Calculated properties

[r²SCAN] BiNbO4 (space group P-1), -0.5% biaxial strain in the (010) plane: volume = 13.6 Å³ per atom [experimental value: unstrained BiNbO4 (P-1): volume 13.55 Å³/atom (diffraction)]